Task: estimate the r2SCAN result for orthorhombic Bi2 Cs2 Pt1 [Cmcm].
Answer: mean electron effective mass 0.27 electron masses

As measured, C7H3IN4 (P21) at ambient pressure has a volume of 13.22 Å³/atom (100 K, diffraction).
Q: What does PET-OMAD-S+D3(BJ) (machine-learned potential) give for monoclinic C₇H₃IN₄ [P2₁] (at 4.5 GPa)?
A: The volume is 10.3 Å³ per atom.